DFT results

1. BiCl in C2/m, monoclinic, neutral Bi vacancy (3-fold site), 24-atom cell, Cl-rich: rVV10 defect formation enthalpy ΔH_f -0.23 eV
2. InGaSb2 in Cm, (010) surface, 8.6 Å film: PBEsol surface energy 0.46 J/m^2
3. Pd2Pt in P-3m1, trigonal, neutral Pt vacancy, 24-atom cell: r²SCAN+SOC (remark: doubtful) D(E) averaged from about 0.4 eV below to about 0.4 eV above E_F 1.394 states/eV per atom
4. FeCdBr4, 2D slab: PBE magnetic moment per atom 0.67 Bohr magnetons per atom
5. TaNb2C3 in Immm: PBEsol atomic volume 11.0 Å3/atom
6. Sr2CuO3 in Immm, (100) surface, 7.1 Å film: PBE average nearest-neighbor distance ⟨d_NN⟩ 2.077 Å, film thickness measured between the outermost atomic centers 5.427 Å, shortest interatomic distance 1.946 Å
7. zircon VLuO4: PBEsol frequency of the highest optical mode at Γ in the computed cell 906.7 1/cm
8. delafossite CoPdO2, (10-10) surface plane, 5.0 Å film: PW91 (remark: doubtful: it includes the strain energy of another functional's geometry) surface energy 1.57 J/m^2
9. TaHfC2 in R-3m, rhombohedral, (11-20) surface plane, 4.8 Å film: r2SCAN average nearest-neighbor distance ⟨d_NN⟩ 2.185 Å, film thickness measured between the outermost atomic centers 3.194 Å, shortest interatomic distance 2.154 Å
10. Na3Bi in Fm-3m, (110) surface, 10.7 Å film: PBEsol surface energy 0.36 J/m^2
11. Ge2SSe in P21/m, monoclinic, 2D slab, 3 layers: LDA valence band maximum below the vacuum level 4.93 eV; vs measured: Ge2SSe (alloy, Pnma): ionisation energy = 5.6 eV (XPS)
12. Sn6Ge5Si in P1, neutral Ge vacancy (site 4 of 5), 24-atom cell: rev-vdW-DF2 D(E) averaged from about 0.4 eV below to about 0.4 eV above E_F 0.225 states/eV per atom
13. ZnHgSeTe in R3m, rhombohedral, (11-20) surface plane, 8.6 Å film: PBEsol electron affinity (EA) 4.36 eV
14. Ga3AsSb2 in Imm2, orthorhombic, neutral As vacancy, 30-atom cell, from the pure elements: PBE defect formation enthalpy ΔH_f 2.79 eV
15. MgCdS2 in R3m, Bi substituting for S (next to 3 Cd and 1 Mg), 1 in 14: revPBE+D3 total spin magnetic moment of the cell 1 μ_B, maximum local spin moment 0.195 μ_B
16. MoW3Te7Se in Pm, monoclinic: PET-OMAD-S (machine-learned potential) (remark: doubtful: it includes the strain energy of another functional's geometry) formation energy from the elements -0.15 eV per atom
17. HfTe2 in P-3m1, sheet, 5 layers: PBE+D3(BJ) electron work function 4.74 eV
18. GaAlNP in R3m: MACE-MPA-0 (machine-learned potential) (remark: without LO-TO splitting) ω_max(Γ) 591 1/cm
19. Sn3CuO4 in P4mm, tetragonal: LDA D(E) averaged from about 0.4 eV below to about 0.4 eV above E_F 0.197 states/eV per atom
20. SnS2 in I41/amd, In substituting for Sn, 1 in 8: PW91 (remark: doubtful: it includes the strain energy of another functional's geometry) substitution energy 0.62 eV
21. TiSeTe in R3m, rhombohedral, 2D slab, 2 layers: LDA (remark: doubtful) D(E) averaged from about 0.2 eV below to about 0.2 eV above E_F 0.469 states/eV per atom
22. Al2GaPAs2 in Cm, monoclinic: GFN1-xTB (tight binding) Voigt–Reuss–Hill shear modulus 32.37 GPa, Young's modulus (Voigt–Reuss–Hill average) 83.36 GPa, Poisson's ratio ν_H in the Hill approximation 0.288, Vickers hardness predicted by an empirical model 4.888 GPa
23. ZnHg5Se3Te3 in Cm, monoclinic: Stillinger-Weber (force field) atomic volume 29.9 Å3/atom
24. MoRe2O9 in Cmmm, orthorhombic, P incorporated on the O sublattice (site 4 of 4), 1 in 18: r2SCAN D(E) averaged from about 0.4 eV below to about 0.4 eV above E_F 0.327 states/eV per atom
25. TiZrN2 in P3m1, trigonal, W incorporated on the Zr sublattice, 1 in 9: PBE D(E) averaged from about 0.4 eV below to about 0.4 eV above E_F 0.334 states/eV per atom
26. Cd2SSe in P3m1, trigonal, neutral Se vacancy, 36-atom cell: PBE calculated largest energy gap near the Fermi level 1.360 eV, calculated E_LUMO − E_HOMO 1.360 eV
27. BaZrO2 in R3m, (11-20) surface, 5.6 Å film: PBE valence band maximum below the vacuum level 2.15 eV
28. Ge3Si3N8 in R3, rhombohedral: LDA lattice constant a 9.341 Å, cell length c 5.736 Å
29. ZnO in F-43m, cubic: rigid-ion Morse (force field) atomic volume 11.7 Å3/atom; vs measured: ZnO (P63mc): volume = 11.90 Å³/atom (298 K, diffraction)
30. Tl2O in R-3m, rhombohedral, 2D slab, 4 layers: r²SCAN+rVV10 calculated E_gap 0.99 eV
31. ZnMgO2, (110)-cut slab, about 8 Å thick ({100} on the underlying cubic axes), with Fe for the outermost Zn: PBEsol magnetic moment per atom 0.49 Bohr magnetons per atom
32. Al3NPAs in Imm2, (010) surface, 7.4 Å film: MACE-MPA-0 (machine-learned potential) surface energy 0.66 J/m^2